Calculations on ilmenite-type MgGeO3 (at 3 GPa) with PBE0@PBE yield a calculated band gap of 6.7 eV. Experiment gives MgGeO3 (Pbca) at ambient pressure an optical gap of 5.68 eV (polycrystal, 295 K, diffuse reflectance).